SnGeSi2O8 (#6)
functional: SevenNet-l3i5+D3(BJ) (machine-learned potential)
B0: 244 GPa

SnTiSrBaO6 (#47)
functional: DFT-PBE
B0: 152 GPa

AlTlNi6N2 (#123)
functional: DFT (r2SCAN)
B0: 202 GPa

Ce2SnSiO8 (I-4m2)
functional: DFT-PBE
B0: 139 GPa

Mo2WSi6 (#21)
functional: DFT-PBEsol
B0: 226 GPa

Na3PN2O6 (#44)
functional: DFT-PBEsol
B0: 25 GPa

GaAuGeTeSe3 (#1)
functional: MACE-MPA-0 (machine-learned potential)
B0: 29 GPa

Ga3InTeSe3 (#156)
functional: PBE+D3(BJ)
B0: 28 GPa

Mo3CrTi2N6 (#162)
functional: MACE-MPA-0 (machine-learned potential)
B0: 372 GPa

IrTiO4 (#65)
functional: MACE-MPA-0 (machine-learned potential)
B0: 207 GPa

ZrHf2CN2 (#107)
functional: DFT-PBEsol
B0: 272 GPa

BaCuRuAs2 (I-4m2)
functional: MACE-MPA-0 (machine-learned potential)
B0: 60 GPa

AgLiO (#139)
functional: SevenNet-0 (machine-learned potential)
B0: 50 GPa

Si3Ge2C3 (Fmm2)
functional: WC
B0: 159 GPa

SnMg4SiO8 (#216)
functional: DFT-PBE
B0: 143 GPa

Sc2GaAlS6 (R3)
functional: MACE-MPA-0 (machine-learned potential)
B0: 84 GPa

GaMg2Be9 (#189)
functional: DFT-PBEsol
B0: 84 GPa

In2GaAl2As5 (R3m)
functional: PET-OMat-S (machine-learned potential)
B0: 57 GPa

Mg2SiGeP4 (#82)
functional: PET-OMat-S (machine-learned potential)
B0: 67 GPa

Cd4Te3Se (#215)
functional: optB88-vdW
B0: 39 GPa

TiZrGe2Si2 (#5)
functional: PET-MAD-S 1.6 (machine-learned potential)
B0: 111 GPa

Mn8Ru4SiGe3 (P-43m)
functional: SevenNet-l3i5 (machine-learned potential)
B0: 215 GPa

GaIn3TeSe3 (#156)
functional: PBE+D3(BJ)
B0: 28 GPa

RuTiO4 (#109)
functional: DFT-PBEsol
B0: 255 GPa

BaSr2Sn3O9 (P-3m1)
functional: rigid-ion Morse (force field)
B0: 155 GPa

rock-salt titanium(III) nitride (#225)
functional: DFT-PBEsol
B0: 302 GPa
expt.: bulk modulus 282 GPa (powder, radial X-ray diffraction in a diamond-anvil cell at 54.7 degrees)

Fe2CoNi (Pmmm)
functional: PET-OMat-S (machine-learned potential)
B0: 148 GPa

AlInN2 (#166)
functional: PET-OMat-S (machine-learned potential)
B0: 189 GPa

RuCo3 (#221)
functional: DFT-PBE
B0: 210 GPa

Sr3BaCl8 (#221)
functional: DFT (LDA)
B0: 44 GPa

Nb3TaC2N2 (#139)
functional: PET-OMAD-S (machine-learned potential)
B0: 304 GPa

PbGeC2 (#156)
functional: PET-MAD-S 1.6+D3(BJ) (machine-learned potential)
B0: 121 GPa